1. Ag2CdSiS4 [Pmn2_1, no. 31]: HSE06 unit cell dimension a 7.696 angstrom, b 7.078 angstrom, lattice parameter c 6.613 angstrom, ρ_calc 4.467 g/cm3, mean nearest-neighbour distance 2.286 angstrom, minimum first-shell distance around Ag 2.545 angstrom; vs measured: a = 7.957 Å (single crystal, 294 K, single-crystal X-ray diffraction, on the paper's own axes)
2. low cristobalite (silicon dioxide): PET-OMAD-S (machine-learned potential) lowest optical phonon frequency at Γ (imaginary shown as negative) 34.01 cm^-1
3. Zn6TiO8 [Fm-3m, no. 225]: PBEsol+U (remark: without LO-TO splitting) maximum zone-center phonon frequency (no LO-TO splitting) 614 cm^-1
4. Ti3Se2S4 [C2/m], at 1 GPa: BEEF-vdW atomic volume 20.7 Å³ per atom